CePdTl (P-62m): calculated and measured properties

Volume: calculated: r2SCAN 23.9 Å³/atom | expt.: 23.44 Å³/atom (diffraction)